Computed values

Compound; Symmetry; System; Method; Remark; Mean atomic volume [Å^3/atom]; experiment
TiAuAl; #216; -; r2SCAN; -; 18.6; -
Ta3Mo3Pt2; #155; -; optB86b-vdW; -; 16.4; -
Cs2YbCl4; #139; at 1.5 GPa; N12; -; 32.4; -
β-KrF2; P42/mnm; at 1 GPa; r2SCAN+rVV10; -; 18.3; -
NbPdS2; #166; -; r2SCAN; -; 18.0; -
KScCdF6; #149; -; HSE06; -; 17.8; -
MnMoN2; P63/mmc; -; r2SCAN; not the ground state; 10.1; -
Zr2Si; I4/mcm; -; MACE-MPA-0 (machine-learned potential); -; 19.3; volume = 19.39 Å³/atom (diffraction)
V2W; #139; -; PBEsol; -; 13.8; -
Na2Pb2S3; #12; -; r2SCAN+rVV10+SOC; -; 27.9; -
LaPd2SbAs; Cmcm; -; HSE06; -; 21.1; -
WGe2; I4/mmm; -; LDA; -; 14.6; -